{"formula": "Cd2Zn2S3Te", "sg": "P3m1", "case": "In substituting for Zn (next to 4 S), 12.5% In", "xc": "r²SCAN", "unit cell dimension a [Å]": 4.136, "length of lattice vector c [Å]": 13.62, "mean distance between the dopant and its 4 nearest neighbours [Å]": 2.629, "volume change per atom [%]": 2.613}
{"formula": "Sc₂O₃", "case": "film with its surfaces parallel to the (0001) planes, about 7 Å thick", "xc": "GGA-PBEsol", "unit cell dimension a [Å]": 3.067, "average nearest-neighbor distance ⟨d_NN⟩ [Å]": 2.024, "thickness between the outermost atoms [Å]": 4.612}
{"formula": "fergusonite YNbO₄", "sg": "#15", "xc": "r²SCAN", "unit cell dimension a [Å]": 7.074, "unit-cell parameter b [Å]": 10.98, "length of lattice vector c [Å]": 5.090, "measured": "a = 7.645, b = 10.999, c = 5.317 Å (structure refinement by Weitzel & Schröcke, on the paper's own axes)"}
{"formula": "wurtzite GaN", "case": "Al(Ga) center, 1 in 18", "xc": "GGA-PBEsol", "unit cell dimension a [Å]": 3.177, "length of lattice vector c [Å]": 5.175, "mean distance between the dopant and its 4 nearest neighbours [Å]": 1.900, "volume change per atom [%]": -0.437}
{"formula": "orthorhombic Mg₂Hg", "sg": "#62", "case": "Pb(Hg) center, 1 in 8", "xc": "GGA-PBEsol", "unit cell dimension a [Å]": 6.208, "unit-cell parameter b [Å]": 4.608, "length of lattice vector c [Å]": 8.885, "mean distance between the dopant and its 10 nearest neighbours [Å]": 3.092, "volume change per atom [%]": 2.423}
{"formula": "beta′-AgZn", "sg": "#221", "xc": "r²SCAN", "unit cell dimension a [Å]": 3.142, "density [g cm⁻³]": 9.274, "average nearest-neighbor distance ⟨d_NN⟩ [Å]": 2.721, "mean Zn–neighbor distance (8 nearest neighbors) [Å]": 2.721, "measured": "a = 3.15 Å (β, CsCl type)"}
{"formula": "hexagonal La2O3", "sg": "P-3m1", "xc": "GGA-PBEsol", "unit cell dimension a [Å]": 3.910, "length of lattice vector c [Å]": 6.044, "measured": "a = 3.938, c = 6.142 Å (hexagonal)"}
{"formula": "tetragonal CdZnIn₄O₈", "sg": "#119", "case": "Cl(O) center (next to 3 In and 1 Zn), 1 in 16", "xc": "r²SCAN", "unit cell dimension a [Å]": 6.518, "length of lattice vector c [Å]": 9.230, "mean distance between the dopant and its 4 nearest neighbours [Å]": 2.610, "volume change per atom [%]": 4.348}
{"formula": "BiInSe₃", "case": "2D form", "xc": "GGA-PBEsol", "unit cell dimension a [Å]": 4.029, "thickness between the outermost atoms [Å]": 6.644}
{"formula": "trigonal Ga₄TeSe₃", "sg": "#156", "xc": "rVV10", "unit cell dimension a [Å]": 3.931, "length of lattice vector c [Å]": 16.28}
{"formula": "orthorhombic WIr₃O₈", "sg": "#71", "xc": "GGA-PBE", "unit cell dimension a [Å]": 6.329, "unit-cell parameter b [Å]": 6.481, "length of lattice vector c [Å]": 6.553}
{"formula": "TiCoSi", "sg": "P-62m", "xc": "GGA-PBEsol", "unit cell dimension a [Å]": 5.964, "length of lattice vector c [Å]": 3.687}
{"formula": "monoclinic SnGe₂Se₃", "sg": "#8", "xc": "GGA-PBEsol", "unit cell dimension a [Å]": 13.35, "unit-cell parameter b [Å]": 4.017, "length of lattice vector c [Å]": 5.763, "density [g cm⁻³]": 5.921, "average nearest-neighbor distance ⟨d_NN⟩ [Å]": 2.684, "angle β between the conventional lattice vectors a and c [degrees]": 114.6}
{"formula": "TiPtSi", "sg": "Pnma", "case": "As substituting for Si, 25% As", "xc": "r²SCAN", "unit cell dimension a [Å]": 6.387, "unit-cell parameter b [Å]": 3.818, "length of lattice vector c [Å]": 7.399, "mean distance between the dopant and its 9 nearest neighbours [Å]": 2.639, "volume change per atom [%]": 1.787}
{"formula": "orthorhombic PbTiO₃", "sg": "#38", "xc": "GGA-PBE", "unit cell dimension a [Å]": 3.907, "unit-cell parameter b [Å]": 5.699, "length of lattice vector c [Å]": 5.868, "density [g cm⁻³]": 7.703, "average nearest-neighbor distance ⟨d_NN⟩ [Å]": 1.981, "mean Ti–neighbor distance (6 nearest neighbors) [Å]": 2.033, "measured": "PbTiO3 (macedonite, tetragonal, P4mm): density = 7.82 g/cm³ (natural mineral)"}
{"formula": "KFe2As2", "sg": "I4/mmm", "xc": "GGA-PBEsol", "unit cell dimension a [Å]": 3.682, "length of lattice vector c [Å]": 13.93, "density [g cm⁻³]": 5.284, "average nearest-neighbor distance ⟨d_NN⟩ [Å]": 2.522, "shortest nearest-neighbor distance [Å]": 2.321, "measured": "a = 3.842, c = 13.861 Å (ThCr2Si2 type, X-ray diffraction)"}
{"formula": "monoclinic Cd₂SSe", "sg": "#8", "xc": "r²SCAN", "unit cell dimension a [Å]": 15.69, "unit-cell parameter b [Å]": 4.255, "length of lattice vector c [Å]": 10.12}
{"formula": "trigonal Cd₆S₃SeTe₂", "sg": "#156", "case": "I(Te) center (site 1 of 2), 1 in 6", "xc": "GGA-PBE", "unit cell dimension a [Å]": 4.390, "length of lattice vector c [Å]": 21.61, "mean distance between the dopant and its 4 nearest neighbours [Å]": 3.075, "volume change per atom [%]": 1.388}
{"formula": "tetragonal LaCu₂Sn₂", "sg": "#129", "xc": "GGA-PBE", "unit cell dimension a [Å]": 4.524, "length of lattice vector c [Å]": 10.71, "density [g cm⁻³]": 7.624, "average nearest-neighbor distance ⟨d_NN⟩ [Å]": 2.772, "shortest nearest-neighbor distance [Å]": 2.561, "measured": "a = 4.485, c = 10.523 Å (CaBe2Ge2 type)"}
{"formula": "hexagonal SiO₂", "sg": "#182", "case": "Al(Si) center, 1 in 12", "xc": "GGA-PBEsol", "unit cell dimension a [Å]": 5.135, "length of lattice vector c [Å]": 8.639, "volume change per atom [%]": 2.712}
{"formula": "trigonal Ga₂Al₂Se₃S", "sg": "#156", "case": "Cl(S) center (site 1 of 2), 12.5% Cl", "xc": "PBE+D3(BJ)", "unit cell dimension a [Å]": 3.712, "length of lattice vector c [Å]": 31.92, "mean distance between the dopant and its 3 nearest neighbours [Å]": 2.627, "volume change per atom [%]": 0.312}
{"formula": "GeSi2O6", "sg": "C2", "xc": "GGA-PBEsol", "unit cell dimension a [Å]": 8.659, "unit-cell parameter b [Å]": 4.923, "length of lattice vector c [Å]": 5.506}
{"formula": "monoclinic InGa₂Al₂N₅", "sg": "#8", "xc": "GGA-PBEsol", "unit cell dimension a [Å]": 16.76, "unit-cell parameter b [Å]": 3.204, "length of lattice vector c [Å]": 4.530}
{"formula": "2H-GaSb", "case": "Te(Sb) center, 25% Te", "xc": "GGA-PBE", "unit cell dimension a [Å]": 4.482, "length of lattice vector c [Å]": 7.129, "mean distance between the dopant and its 4 nearest neighbours [Å]": 2.750, "volume change per atom [%]": 3.342}
{"formula": "monoclinic GeSi₄C₅", "sg": "#8", "xc": "GGA-PBE", "unit cell dimension a [Å]": 10.37, "unit-cell parameter b [Å]": 3.127, "length of lattice vector c [Å]": 7.661}
{"formula": "monoclinic Cu₅Al", "sg": "#10", "xc": "GGA-PBE", "unit cell dimension a [Å]": 4.404, "unit-cell parameter b [Å]": 2.667, "length of lattice vector c [Å]": 6.306, "density [g cm⁻³]": 7.734, "average nearest-neighbor distance ⟨d_NN⟩ [Å]": 2.562, "angle β between the conventional lattice vectors a and c [degrees]": 92.06}
{"formula": "orthorhombic Ba₂ScTaO₆", "sg": "#25", "xc": "GGA-PBE", "unit cell dimension a [Å]": 4.133, "unit-cell parameter b [Å]": 8.404, "length of lattice vector c [Å]": 4.171}
{"formula": "hexagonal Pt₃In₂", "sg": "#194", "xc": "GGA-PBEsol", "unit cell dimension a [Å]": 5.576, "length of lattice vector c [Å]": 13.70, "density [g cm⁻³]": 14.68, "average nearest-neighbor distance ⟨d_NN⟩ [Å]": 2.738, "shortest nearest-neighbor distance [Å]": 2.724, "measured": "a = 5.576, c = 13.692 Å (hexagonal Pt3Tl2 type, 300 K, x-ray powder diffraction)"}
{"formula": "IrPdGe", "sg": "P4/nmm", "xc": "r²SCAN", "unit cell dimension a [Å]": 3.891, "length of lattice vector c [Å]": 6.255}
{"formula": "rutile TiO2", "sg": "P42/mnm", "case": "Ge substituting for Ti, 1 in 8", "xc": "GGA-PBE", "unit cell dimension a [Å]": 4.627, "length of lattice vector c [Å]": 2.961, "mean distance between the dopant and its 6 nearest neighbours [Å]": 1.934, "volume change per atom [%]": -0.933}
{"formula": "rhombohedral Co₄GeSi₃", "sg": "#146", "case": "Ni(Co) center (next to 6 Co, 1 Ge and 6 Si), 1 in 16", "xc": "GGA-PBEsol", "unit cell dimension a [Å]": 6.273, "length of lattice vector c [Å]": 7.745, "mean distance between the dopant and its 13 nearest neighbours [Å]": 2.552, "volume change per atom [%]": 0.217}
{"formula": "Co2NiAl", "sg": "I4/mmm", "xc": "GGA-PBEsol", "unit cell dimension a [Å]": 3.525, "length of lattice vector c [Å]": 7.033}